DFT results

DFT-LDA predicts that antifluorite Rb2Te in Fm-3m has a V/N of 46.9 A^3/atom.
vdW-DF predicts that antifluorite Na2Se in Fm-3m (at 2 GPa) has a V/N of 25.8 A^3/atom. In the lab, Na2Se (Fm-3m) at ambient pressure shows a volume of 26.31 Å³/atom (diffraction).
PET-OMAD-S (machine-learned potential) gives In2SbN in P-4m2, tetragonal a V/N of 23.6 A^3/atom.
GGA-PBEsol predicts that SiC in P-6m2, hexagonal has a V/N of 10.9 A^3/atom. In experiments on SiC (51-layer polytype, R3m), the volume is 10.34 Å³/atom (diffraction).